Computed values

According to WC, tetragonal Y3PtZn2 (P4/mmm) has a near-Fermi-level density of states (DOS, window half-width ≈ 0.2 eV) of 0.667 states/eV per atom.
In experiments on CrSe (P63/mmc), the ordered moment is 2.9 μB (powder, for Cr, in the basal plane, neutron diffraction). According to HSE, NiAs-type chromium monoselenide (remark: not the ground state) has a near-Fermi-level density of states (DOS, window half-width ≈ 0.2 eV) of 0.258 states/eV per atom, a spin polarization P close to the Fermi level of 100 % and a maximum spin magnetic moment on a single atom of 3.927 μ_B.
At the rev-vdW-DF2 level, trigonal In2B2AsP3 (P3m1) shows a near-Fermi-level density of states (DOS, window half-width ≈ 0.2 eV) of 0.353 states/eV per atom.
At the HSEsol level, tetragonal iron disilicide (P4/mmm) (uniaxial [001] strain of +2%, laterally clamped) shows a near-Fermi-level density of states (DOS, window half-width ≈ 0.2 eV) of 0.300 states/eV per atom, a ⟨v_F⟩ of 3.064 10⁵ m/s, a strain-induced change in total energy of 7.534 meV per atom and a uniaxial stress (tension positive) of 10.21 GPa.
According to MS2, tetragonal TiVSi (P4/nmm) has a near-Fermi-level density of states (DOS, window half-width ≈ 0.2 eV) of 0.528 states/eV per atom.
According to GGA-PBEsol, tetragonal TiRh2Ge2 (I4/mmm) (under biaxial strain of +2% in the (001) plane) has a near-Fermi-level density of states (DOS, window half-width ≈ 0.2 eV) of 0.638 states/eV per atom, a strain-induced change in total energy of 9.796 meV per atom and an average in-plane normal stress (+ tensile, − compressive) of 4.795 GPa.
Measurements on SrMnGe (P4/nmm) find an ordered moment of 3.29 μB (powder, for Mn, neutron diffraction). At the GGA-PBEsol level, tetragonal SrMnGe (P4/nmm) (remark: doubtful: the run may have ended in a false, metastable or unconverged electronic or spin state) shows a near-Fermi-level density of states (DOS, window half-width ≈ 0.2 eV) of 0.676 states/eV per atom, a spin polarization P close to the Fermi level of -30.68 % and a maximum spin magnetic moment on a single atom of 2.282 μ_B.
At the HSE03 level, tetragonal Nb2Co (I4/mcm) shows a near-Fermi-level density of states (DOS, window half-width ≈ 0.2 eV) of 0.688 states/eV per atom.
According to r2SCAN+SOC, monoclinic VWGe4 (C2/m) has a near-Fermi-level density of states (DOS, window half-width ≈ 0.2 eV) of 0.360 states/eV per atom.
At the LDA level, TaRuCo (P63/mmc) shows a near-Fermi-level density of states (DOS, window half-width ≈ 0.2 eV) of 0.663 states/eV per atom.
According to MS2, cubic ZrPd2Cd (Fm-3m) has a near-Fermi-level density of states (DOS, window half-width ≈ 0.2 eV) of 0.611 states/eV per atom and a ⟨v_F⟩ of 5.169 10⁵ m/s.
According to HSE, tetragonal LuPt3B (P4mm) has a near-Fermi-level density of states (DOS, window half-width ≈ 0.2 eV) of 0.139 states/eV per atom.
According to r²SCAN, tetragonal V3W2Al (P4/mmm) has a near-Fermi-level density of states (DOS, window half-width ≈ 0.2 eV) of 0.708 states/eV per atom, a direction-averaged Drude plasma frequency of 3.028 eV, a free-carrier plasma energy in the ab plane of 3.268 eV, an ω_p ∥ c of 2.480 eV, a ρ_0λ averaged over transport directions of 16.68 10⁻¹⁶ Ω m² and an in-plane ρ_0 × λ (⊥ c) of 14.73 10⁻¹⁶ Ω m².
According to OFR2, orthorhombic Y2PdCdAl4 (Amm2) has a near-Fermi-level density of states (DOS, window half-width ≈ 0.2 eV) of 0.384 states/eV per atom.
According to HSE, hexagonal AuCu6Ge (P-6m2) has a near-Fermi-level density of states (DOS, window half-width ≈ 0.2 eV) of 0.243 states/eV per atom.
At the HSE level, orthorhombic Ti2AgAl3 (Cmmm) (+1.5% biaxial strain in (010), no Poisson relaxation) shows a near-Fermi-level density of states (DOS, window half-width ≈ 0.2 eV) of 0.286 states/eV per atom, a strain-induced change in total energy of 5.785 meV per atom and an average in-plane normal stress (+ tensile, − compressive) of 3.722 GPa.
According to r²SCAN, Ir3Al5 (P2/m) (on the lattice of Ag3Al5) has a near-Fermi-level density of states (DOS, window half-width ≈ 0.2 eV) of 0.411 states/eV per atom.
At the LDA level, rhombohedral CdSiN2 (R-3m) (in the CdCN2 lattice) shows a near-Fermi-level density of states (DOS, window half-width ≈ 0.2 eV) of 0.178 states/eV per atom and a ⟨v_F⟩ of 3.079 10⁵ m/s.
At the HSE12s level, tetragonal GaGe (P4/nmm) shows a near-Fermi-level density of states (DOS, window half-width ≈ 0.2 eV) of 0.396 states/eV per atom.
At the GGA-PBEsol level, Ir2RhCu (Pmm2) shows a near-Fermi-level density of states (DOS, window half-width ≈ 0.2 eV) of 1.026 states/eV per atom, a ⟨v_F⟩ of 3.448 10⁵ m/s, an isotropic shear modulus μ (Hill approximation) of 144.2 GPa, an E_VRH of 373.2 GPa, a direction-averaged Drude plasma frequency of 5.821 eV and a ρ_0λ averaged over transport directions of 6.797 10⁻¹⁶ Ω m².
According to LDA, cubic Nb2CrMn (Fm-3m) (-1% axial strain in the [001] direction) has a near-Fermi-level density of states (DOS, window half-width ≈ 0.2 eV) of 0.791 states/eV per atom, a ⟨v_F⟩ of 4.062 10⁵ m/s, a strain-induced change in total energy of 1.722 meV per atom and a uniaxial stress (tension positive) of -3.863 GPa.
At the optB86b-vdW level, tetragonal CdY2Ag (P4/mmm) (under biaxial strain of +1.2% in the (001) plane) shows a near-Fermi-level density of states (DOS, window half-width ≈ 0.2 eV) of 0.966 states/eV per atom, a ⟨v_F⟩ of 2.896 10⁵ m/s, a strain-induced change in total energy of 1.593 meV per atom and an average in-plane normal stress (+ tensile, − compressive) of 1.050 GPa.
At the HSE level, monoclinic SnGe (Cm) (in the AlGe lattice) shows a near-Fermi-level density of states (DOS, window half-width ≈ 0.2 eV) of 0.392 states/eV per atom and a ⟨v_F⟩ of 11.94 10⁵ m/s.
According to HISS, tetragonal ZrPtAg (I4mm) has a near-Fermi-level density of states (DOS, window half-width ≈ 0.2 eV) of 0.271 states/eV per atom, a ⟨v_F⟩ of 6.922 10⁵ m/s, an isotropic shear modulus μ (Hill approximation) of 65.86 GPa, an E_VRH of 173.3 GPa, an elastic modulus C11 of 219.4 GPa and an elastic modulus C12 of 162.1 GPa.
According to r²SCAN, tetragonal Mg6CuGa (I4/mmm) has a near-Fermi-level density of states (DOS, window half-width ≈ 0.2 eV) of 0.320 states/eV per atom.
According to HISS, orthorhombic MgRuGa (Pmmm) (+2.4% biaxial strain in (100), no Poisson relaxation) has a near-Fermi-level density of states (DOS, window half-width ≈ 0.2 eV) of 0.319 states/eV per atom, a ⟨v_F⟩ of 7.409 10⁵ m/s, a strain-induced change in total energy of 14.91 meV per atom and an average in-plane normal stress (+ tensile, − compressive) of 5.270 GPa.
At the GGA-PBEsol level, hexagonal CaZn2Ga3 (P6/mmm) shows a near-Fermi-level density of states (DOS, window half-width ≈ 0.2 eV) of 0.375 states/eV per atom, an isotropic shear modulus μ (Hill approximation) of 20.04 GPa, an E_VRH of 54.24 GPa, an elastic modulus C11 of 86.97 GPa, an elastic modulus C12 of 39.35 GPa and an elastic modulus C13 of 44.62 GPa.
At the rVV10 level, Fe2CoPd2Ni (P4mm) shows a near-Fermi-level density of states (DOS, window half-width ≈ 0.2 eV) of 1.027 states/eV per atom, a spin polarization P close to the Fermi level of -70.21 % and a maximum spin magnetic moment on a single atom of 2.862 μ_B.
According to HISS, hexagonal MoCoSi (P-62m) (in the TiCoSi lattice) (remark: doubtful: the average over energy may be far from the value at the Fermi level itself, and can even change the other way) has a near-Fermi-level density of states (DOS, window half-width ≈ 0.2 eV) of 0.422 states/eV per atom.
At the TPSS level, orthorhombic osmium diboride (Pmmn) shows a near-Fermi-level density of states (DOS, window half-width ≈ 0.2 eV) of 0.201 states/eV per atom.
According to optB88-vdW, SrZn2Ag3 (P6/mmm) (on the lattice of SrMg2Ag3) has a near-Fermi-level density of states (DOS, window half-width ≈ 0.2 eV) of 0.332 states/eV per atom.
At the M11-L level, rhombohedral BaNiLiGa (R3m) shows a near-Fermi-level density of states (DOS, window half-width ≈ 0.2 eV) of 0.879 states/eV per atom and a ⟨v_F⟩ of 2.537 10⁵ m/s.